monoclinic KDyP2O7·2H2O [P21/c] by r²SCAN -> cell volume per atom 12.2 Å³/atom; vs expt.: volume = 12.06 Å³/atom (293 K, diffraction)
Zr3SnO8 [P-43m], neutral O vacancy, O-rich by r²SCAN -> formation energy E_f 3.84 eV